Relaxed structures from a DFT study of Pd on Ti's site in SrTiO3 (Pm-3m)

They can include metastable forms and reference structures, such as a clean host or a free molecule. Learned potentials proposed many of the starting structures, and made any amorphous part.

A periodic cell (36 O, 1 Pd, 12 Sr and 11 Ti atoms, charge -4), relaxed in DD-RSH-CAM with forces of up to 0.24 eV/Å left:
60
Lattice="3.9067 7.8133 3.9067 3.9067 3.9067 -7.8133 -3.9067 7.8133 -3.9067" pbc="T T T"
O 1.439 11.448 -9.906
O 1.903 7.777 -9.604
Sr 0.034 11.735 -7.915
O 2.082 9.909 -7.791
Sr 4.015 11.583 -7.689
Sr 3.788 15.629 -7.742
O 1.622 13.577 -7.579
O -0.02 9.78 -6.078
O 3.707 5.914 -6.014
O 1.918 7.877 -6.002
O 3.855 13.663 -5.984
O 1.824 15.624 -5.963
Ti 1.981 5.825 -5.897
Ti -1.939 9.766 -5.85
Ti 1.95 9.76 -5.888
Ti 1.913 13.628 -5.868
Ti 5.896 9.728 -5.814
O 1.892 3.92 -5.704
O -0.035 5.993 -5.738
O -1.998 7.865 -5.706
O 5.739 8.006 -5.68
O 3.851 9.871 -5.723
O 3.786 17.358 -5.681
O 1.89 11.718 -5.637
O -1.886 10.088 -4.138
Sr 0.103 7.732 -4.036
Sr 3.963 7.713 -3.985
O 2.037 6.059 -3.889
O 1.791 9.612 -3.919
O 5.994 9.976 -3.886
Sr -0.029 11.681 -3.854
Sr 3.946 11.68 -3.929
O 5.658 13.547 -3.906
Sr 3.91 15.583 -3.91
O 2.03 13.881 -3.85
O 1.913 3.98 -2.214
O 2.247 11.819 -2.152
O -0.056 5.859 -2.094
O 3.894 9.756 -2.135
O -0.003 13.665 -2.077
Ti -1.957 5.849 -1.979
Ti 1.955 5.83 -1.964
Ti 1.936 9.74 -1.993
Ti 1.993 13.621 -1.98
Pd -1.169 9.063 -1.929
Ti 5.828 9.711 -1.916
O -0.052 1.993 -1.833
O 1.917 7.842 -1.799
O 0.297 10.418 -1.835
O 3.808 5.854 -1.692
Sr 0.002 0.071 -0.038
O 1.759 5.747 0.003
Sr 3.901 7.794 -0.005
O 5.622 9.672 -0.048
O 2.096 9.898 0.021
Sr 3.893 11.712 -0.028
O 1.81 13.461 -0.008
Sr 0.091 3.808 0.092
O 1.966 7.875 1.841
Ti 1.968 9.79 1.914

A periodic cell (36 O, 12 Sr and 12 Ti atoms), relaxed in HSE06 with forces of up to 0.17 eV/Å left:
60
Lattice="3.9067 7.8133 3.9067 3.9067 3.9067 -7.8133 -3.9067 7.8133 -3.9067" pbc="T T T"
O 1.922 7.827 -9.665
O -0.019 9.797 -9.682
Sr 0.028 7.804 -7.824
O 2.015 9.876 -7.796
Sr 0.018 11.706 -7.817
O 1.866 13.597 -7.805
Ti 1.979 5.834 -5.876
O 3.899 5.858 -5.931
O 1.957 7.839 -5.936
Ti 1.988 9.743 -5.885
O -0.018 9.765 -5.937
Ti 1.993 13.646 -5.868
O 3.891 13.667 -5.934
O 1.956 15.647 -5.946
O 1.925 3.927 -5.764
O -0.018 5.896 -5.773
O -1.988 7.834 -5.758
O 5.828 7.821 -5.767
Ti -1.919 9.723 -5.848
O 3.885 9.799 -5.777
O 1.921 11.741 -5.756
Sr 0.026 3.894 -3.915
O 2.024 5.968 -3.892
Sr -3.895 7.802 -3.901
Sr 0.022 7.793 -3.91
Sr 3.929 7.805 -3.908
O 1.859 9.702 -3.892
O -1.882 9.87 -3.904
O 5.928 9.872 -3.905
Sr 0.02 11.707 -3.905
Sr 3.93 11.702 -3.913
O 5.765 13.601 -3.89
O 2.022 13.789 -3.891
O 1.957 3.929 -2.039
Ti 1.993 5.819 -1.956
Ti -1.92 5.854 -1.98
O -0.018 5.856 -2.027
O -1.947 7.828 -2.035
Ti 1.977 9.729 -1.976
Ti -1.927 9.76 -1.951
O 3.894 9.77 -2.027
O 1.959 11.751 -2.032
Ti 1.982 13.634 -1.974
O -0.014 13.671 -2.032
O -0.017 1.985 -1.867
O 3.891 5.894 -1.865
O 1.921 7.841 -1.852
Ti 5.887 9.74 -1.937
O -0.013 9.794 -1.865
Sr 0.019 3.899 -0.003
O 1.863 5.789 0.005
Sr 0.024 7.801 -0.01
Sr 3.919 7.797 0.003
O 5.769 9.691 -0.003
O 2.027 9.874 0.022
Sr 0.021 11.716 -0.006
O 1.864 13.603 0.012
O 1.951 7.83 1.875
Ti 1.992 9.767 1.933
Ti 1.986 5.855 1.965

A periodic cell (36 O, 12 Sr and 12 Ti atoms), relaxed in DD-RSH-CAM with forces of up to 0.17 eV/Å left:
60
Lattice="3.9067 7.8133 3.9067 3.9067 3.9067 -7.8133 -3.9067 7.8133 -3.9067" pbc="T T T"
O 1.921 7.833 -9.704
O -0.02 9.788 -9.721
Sr 0.021 7.799 -7.813
O 1.983 9.832 -7.797
Sr 0.017 11.703 -7.817
O 1.893 13.641 -7.803
Ti 1.976 5.841 -5.866
O 3.888 5.86 -5.9
O 1.948 7.836 -5.895
Ti -1.925 9.737 -5.853
Ti 1.982 9.748 -5.872
O -0.023 9.774 -5.894
Ti 1.981 13.651 -5.863
O 3.881 13.676 -5.895
O 1.949 15.648 -5.906
O 1.928 3.93 -5.804
O -0.016 5.885 -5.805
O -1.978 7.842 -5.802
O 5.834 7.83 -5.807
O 3.89 9.789 -5.812
O 1.923 11.747 -5.797
Sr 0.022 3.888 -3.908
O 1.982 5.926 -3.9
Sr -3.89 7.802 -3.905
Sr 0.023 7.798 -3.903
Sr 3.925 7.798 -3.909
O 1.897 9.738 -3.89
O -1.923 9.835 -3.903
O 5.889 9.829 -3.908
Sr 0.021 11.711 -3.903
Sr 3.934 11.709 -3.908
O 5.808 13.642 -3.893
O 1.986 13.739 -3.897
O 1.95 3.931 -1.995
Ti 1.98 5.835 -1.956
Ti -1.93 5.856 -1.962
O -0.024 5.86 -1.985
O -1.958 7.832 -1.992
Ti 1.977 9.741 -1.968
O 3.884 9.771 -1.992
O 1.948 11.747 -1.987
Ti 1.981 13.65 -1.96
O -0.018 13.68 -1.987
O -0.02 1.981 -1.903
O 3.886 5.888 -1.907
O 1.928 7.842 -1.895
Ti 5.884 9.745 -1.948
Ti -1.931 9.766 -1.95
O -0.021 9.798 -1.903
Sr 0.018 3.9 0.001
O 1.898 5.826 0.006
Sr 0.022 7.804 -0.006
Sr 3.927 7.8 0
O 5.806 9.736 0.004
O 1.98 9.831 0.014
Sr 0.018 11.711 -0.001
O 1.898 13.638 0.017
O 1.951 7.827 1.911
Ti 1.982 9.764 1.942
Ti 1.981 5.859 1.953

A periodic cell (36 O, 1 Pd, 12 Sr and 11 Ti atoms, charge -1, net moment 1 μB), relaxed in DD-RSH-CAM with forces of up to 0.12 eV/Å left:
60
Lattice="3.9067 7.8133 3.9067 3.9067 3.9067 -7.8133 -3.9067 7.8133 -3.9067" pbc="T T T"
O 1.761 11.534 -9.782
Sr 3.91 3.923 -7.806
O 1.954 9.714 -7.794
Sr 0.011 11.724 -7.82
Sr 3.897 11.729 -7.821
O 1.95 13.656 -7.77
O 3.904 9.675 -5.865
Ti -1.946 9.756 -5.859
Ti 1.954 9.758 -5.869
O 0.009 9.892 -5.865
O 2.057 11.71 -5.851
O 5.723 11.756 -5.877
O -0.007 13.537 -5.854
Ti 1.946 13.67 -5.861
O 1.79 15.62 -5.872
O 3.876 17.367 -5.865
O 2.085 3.893 -5.817
Ti 1.953 5.856 -5.85
O 3.857 6.008 -5.848
O -1.791 7.805 -5.846
O 1.814 7.806 -5.843
O 3.899 13.791 -5.849
O 1.934 5.864 -3.898
Sr -0.004 7.811 -3.899
Sr 3.907 7.808 -3.92
O 1.97 9.749 -3.913
O -1.956 9.775 -3.949
O 5.851 9.833 -3.888
Sr -0.019 11.709 -3.899
Sr 3.9 11.723 -3.905
O 5.861 13.649 -3.897
O 1.948 13.684 -3.914
Sr 3.903 15.607 -3.901
O 1.959 17.557 -3.898
O 1.844 3.901 -1.963
Ti -1.958 5.835 -1.961
O 2.088 7.806 -1.972
O 0.047 9.611 -1.967
Pd -1.954 9.765 -1.953
Ti 1.953 9.759 -1.965
Ti 5.871 9.757 -1.957
O 1.824 11.719 -1.996
O 3.914 13.539 -1.96
Ti 1.942 13.671 -1.952
O -1.82 3.856 -1.929
O 0.003 5.946 -1.946
Ti 1.952 5.855 -1.946
O 3.9 9.891 -1.944
O -1.767 11.898 -1.936
O 0.033 13.871 -1.949
Sr 0.014 3.895 0.012
O 1.95 5.9 -0.018
Sr 3.899 7.824 -0.003
O 1.952 9.779 -0.009
Sr -0.009 11.695 -0.016
Sr 3.909 11.707 -0.005
O 1.962 13.592 -0.015
O 3.918 9.635 1.945
Ti 1.954 5.882 1.955
Ti 1.954 9.766 1.951
